Formula & Space group & Case & Functional & Remark & Result & expt. \\
\hline
FeCoRuGe & F-43m & 1:1 superlattice & r²SCAN & - & ρ_calc 9.565 g/cm³; avg. NN distance r_NN 2.534 Å; lattice parameter a 5.851 Å; average nearest-neighbor distance around Co (CN = 8) 2.534 Å; average nearest-neighbor distance around Ru (CN = 8) 2.534 Å & FeCoRuGe (F-43m): a = 5.87 Å (powder X-ray diffraction) \\
MgMnSe2 & P4/mmm & 3:3 superlattice & HISS & not the ground state & theoretical energy gap 1.72 eV & - \\
SrCaMg4In2O2 & P4/mmm & 1 + 1 superlattice & OFR2 & - & D(E) averaged from about 0.4 eV below to about 0.4 eV above E_F 0.326 states/eV per atom & - \\
MnPd4Ni3 & I4/mmm & - & r²SCAN & - & magnetic moment 0.96 μ_B/atom & - \\
Sc3TiNiPt & Pmma & 2 + 2 superlattice & PBEsol & - & ΔE_f -0.52 eV atom⁻¹ & - \\
fluorite-type PtIn2 & - & - & r²SCAN+SOC & - & D(E) averaged from about 0.4 eV below to about 0.4 eV above E_F 0.370 states/eV per atom & - \\
SnPbO2 & P4mm & 1:1 superlattice & HSE06+D3(BJ) & - & theoretical energy gap 1.08 eV & - \\
Ni2BC & Amm2 & 1 + 1 superlattice & HSE06 & - & theoretical energy gap 0.00 eV & - \\
TaTiMn4B2 & Amm2 & 1:1 superlattice & mBEEF & - & D(E) averaged from about 0.4 eV below to about 0.4 eV above E_F 0.703 states/eV per atom; spin polarization near the Fermi level -0.14 %; largest atomic spin magnetic moment 0.815 μ_B & - \\
HfZrNi2Au2Al2 & P-3m1 & 2:2 superlattice & PET-OMat-S (machine-learned potential) & - & VRH shear modulus G 56.32 GPa; Young's modulus (Voigt–Reuss–Hill average) 149.0 GPa; second-order elastic constant C11 223.2 GPa; second-order elastic constant C12 110.4 GPa; second-order elastic constant C13 94.61 GPa; second-order elastic constant C33 215.3 GPa & - \\
Eu2HFCl2 & P21/m & 2:2 superlattice & r²SCAN & - & ΔE_f -2.64 eV atom⁻¹ & - \\
α-manganese selenide & Fm-3m & - & WC & not the ground state & magnetic moment 2.16 μ_B/atom & - \\